DFT results

Formula; Space group; Case; measured; Theory; Remark; Highest-frequency Γ mode without LO–TO splitting [cm⁻¹]
Zn2Hg4Se5Te; P3m1; +2% biaxial strain in the (10-10) plane; -; DFT-r2SCAN; without LO-TO splitting; 210
A-type Y2O3; P-3m1; +3.6% shear strain between [0001] and [11-20]; unstrained Y2O3 (Ia-3): highest zone-centre phonon 592 cm⁻¹ (powder, Raman); r²SCAN+D3(BJ); without LO-TO splitting; 519